Simulation summary

Compound & Space group & System & measured & Theory & Remark & Result \\
\hline
CuPtF6 & P-1 & Cr substituting for Pt, 1 in 6 & - & r2SCAN+rVV10 & doubtful & computed widest gap near the Fermi level 0.552 eV \\
Al2NP & Pmc21, no. 26 & arsenic substituting for nitrogen (AsN), 1 of 16 replaced & - & DFT (r2SCAN) & - & computed widest gap near the Fermi level 1.097 eV; computed gap between filled and empty levels 1.097 eV \\
stannous iodide & C2/m, no. 12 & selenium substituting for iodine (SeI) (site 2 of 3), 1 of 18 replaced & undoped SnI2 (C2/m): band gap 2.4 eV & hybrid DFT (HSE06) & - & computed widest gap near the Fermi level 1.919 eV; computed gap between filled and empty levels 0.000 eV \\
InAl2P3 & P3m1 & Zn substituting for Al (site 4 of 4), 1 in 16 & - & WC & doubtful: the moment doesn't fit the electron count, so bands are partly filled on this k-mesh & computed widest gap near the Fermi level 1.169 eV; computed gap between filled and empty levels 0.000 eV \\
In5Ga2As7 & P1, no. 1 & neutral antisite gallium on the indium sublattice (GaIn) (site 5 of 5), calculated in a cell of 28 atoms & - & hybrid DFT (HSE06) & - & computed widest gap near the Fermi level 0.501 eV; computed gap between filled and empty levels 0.501 eV \\
Föppl-structure dilithium peroxide & - & gold substituting for lithium (AuLi) (site 2 of 2), 6.25% Au-doped & undoped LiO (P63/mmc): optical gap 3.0 eV (powder, 295 K, UV/Vis diffuse reflectance) & HSE03 & - & computed widest gap near the Fermi level 3.607 eV; computed gap between filled and empty levels 3.607 eV \\
lithium triniobate & P1, no. 1 & neutral oxygen vacancy (VO) (site 4 of 8), calculated in a cell of 36 atoms & undoped LiNb3O8 (P21/c): band gap 3.71 eV (powder, diffuse reflectance) & RS-DDH & - & computed widest gap near the Fermi level 3.302 eV; computed gap between filled and empty levels 1.038 eV; net spin moment of the cell 2 μB; largest spin moment on one atom 0.395 μB \\
BaNi2As2O8 & R-3, no. 148 & germanium substituting for arsenic (GeAs), 1 of 8 replaced & - & GW (G0W0@r2SCAN) & - & computed widest gap near the Fermi level 3.105 eV; computed gap between filled and empty levels 1.121 eV \\
In6GaAlN8 & Pm & neutral N vacancy (site 8 of 8), 32-atom cell & - & DFT-PBEsol & - & computed widest gap near the Fermi level 0.942 eV; computed gap between filled and empty levels 0.000 eV \\
LiH2N & - & Ni substituting for Li in a sheet, 12.5% Ni & - & HSE12s & doubtful: the cells may differ in a second way, such as a distortion that only some of them made, so their differences needn't come from the stated change & computed widest gap near the Fermi level 2.772 eV; computed gap between filled and empty levels 2.772 eV \\
ScAg5O9 & P1, no. 1 & pair in the far arrangement & - & BEEF-vdW & - & computed widest gap near the Fermi level 0.485 eV; computed gap between filled and empty levels 0.485 eV \\
MgCu2O4 & I41/amd, no. 141 & - & - & hybrid DFT (HSE06) & - & computed widest gap near the Fermi level 2.467 eV; computed gap between filled and empty levels 2.467 eV \\
Rb2CaBr4 & C2/m, no. 12 & selenium substituting for bromine (SeBr) (next to 2 Ca), 1 of 20 replaced & - & r2SCANh & - & computed widest gap near the Fermi level 2.911 eV; computed gap between filled and empty levels 2.004 eV; net spin moment of the cell 1 μB; largest spin moment on one atom 0.515 μB \\
CdZn7SeTe7 & P1, no. 1 & iodine substituting for tellurium (ITe) (site 2 of 7), 1 of 14 replaced & - & AM05 & - & computed widest gap near the Fermi level 1.099 eV; computed gap between filled and empty levels 0.000 eV \\
Na2Al2SSe3 & C2, no. 5 & bromine substituting for sulfur (BrS), 1 of 6 replaced & - & rev-vdW-DF2 & - & computed widest gap near the Fermi level 2.405 eV; computed gap between filled and empty levels 0.000 eV \\
Ca2LaRuO6 & R-3, no. 148 & cobalt substituting for ruthenium (CoRu), 1 of 4 replaced & - & mBEEF & doubtful: the moment doesn't fit the electron count, so bands are partly filled on this k-mesh & computed widest gap near the Fermi level 0.951 eV; computed gap between filled and empty levels 0.000 eV \\
Y2MnSe4 & Fd-3m, no. 227 & neutral interstitial selenium (Se_i), calculated in a cell of 28 atoms & - & evGW@r2SCAN & - & computed widest gap near the Fermi level 1.778 eV; computed gap between filled and empty levels 1.778 eV \\
InAl3P4 & R3m, no. 160 & titanium substituting for indium (TiIn), 1 of 4 replaced & - & DFT-PBEsol & - & computed widest gap near the Fermi level 1.093 eV; computed gap between filled and empty levels 0.000 eV \\
In5Al3N8 & Pm & S substituting for N (site 1 of 6), 1 in 16 & - & DFT (r2SCAN) & - & computed widest gap near the Fermi level 1.120 eV; computed gap between filled and empty levels 0.000 eV \\
2H-YCuO2 & - & - & YCuO2 (phase not stated): optical gap 3.5 eV & DD-r2SCANH & - & computed widest gap near the Fermi level 4.513 eV; computed gap between filled and empty levels 4.513 eV \\
Cd6S5Se & R3, no. 146 & neutral antisite selenium on the sulfur sublattice (SeS) (site 1 of 3), calculated in a cell of 24 atoms & - & hybrid DFT (HSE06) & - & computed widest gap near the Fermi level 2.012 eV; computed gap between filled and empty levels 2.012 eV \\
MnBi2Te4 & P-1, no. 2 & - & MnBi2Te4 (R-3m): band gap 0.17 eV (single crystal, 30 K, infrared interband onset), ordered moment 4.04 μB (for Mn, 10 K, neutron powder diffraction) & hybrid DFT (HSE06) & not the ground state & computed widest gap near the Fermi level 1.335 eV; computed gap between filled and empty levels 1.335 eV; largest spin moment on one atom 4.658 μB \\
germanium disulphide & I-42d, no. 122 & rhodium substituting for germanium (RhGe), 1 of 10 replaced & undoped GeS2 (amorphous): optical gap 3.07 eV (298 K, Tauc gap) & hybrid DFT (HSE06) & - & computed widest gap near the Fermi level 1.024 eV; computed gap between filled and empty levels 0.671 eV; net spin moment of the cell 1 μB; largest spin moment on one atom 0.465 μB \\
In2Sn3S7 & P21/m, no. 11 & neutral tin vacancy (VSn) (site 2 of 3), calculated in a cell of 48 atoms & - & r2SCAN+SOC & - & computed widest gap near the Fermi level 0.405 eV; computed gap between filled and empty levels 0.405 eV \\